DFT results

| formula | space group | functional | mean atomic volume [Å^3/atom] | observed |
|---|---|---|---|---|
| Fe2BiSbO6 | Cm | SevenNet-0 (machine-learned potential) | 14 | - |
| rock-salt vanadium nitride | Fm-3m | PW91 | 9 | volume = 8.82 Å³/atom (293 K, diffraction) |